First-principles data

Compound  Symmetry  System  Theory  V/N [Å³ per atom]  lab value
HgCd5Te6  P31m  -  r2SCAN+rVV10  35  -
Ag16Al15ReTe8S24  P1  no spin  r2SCANh  23  -
Er2NiRuSn2SiTe  P4/nmm  -  DFT (r2SCAN)  21  -
Ti8O15  C2/m  -  DFT (r2SCAN)  11  Ti8O15 (P-1): volume = 10.52 Å³/atom (diffraction)
Zn₂Al₂Se₅  C2, no. 5  -  HSEsol  23  -
KBa₃TaO₆  R3̄c, no. 167  -  DFT (r2SCAN)  17  -
Li₂La₈Si₆O₂₄(O₂)  P3̄, no. 147  -  DFT (r2SCAN)  13  -
Cr₃Au₂Si₆  Immm, no. 71  -  DFT (r2SCAN)  13  -
BiZn₈InSn₂O₈  Cm, no. 8  spin-restricted  r2SCAN+rVV10  15  -
Ag₈Ga₇MoTe₄S₁₂  P1, no. 1  -  DFT (r2SCAN)  24  -
Mg₄HfSn₄GeF₃₀  P1, no. 1  -  DFT (r2SCAN)  14  -
TlZr₂S₄  P2₁/m, no. 11  -  DFT (r2SCAN)  26  -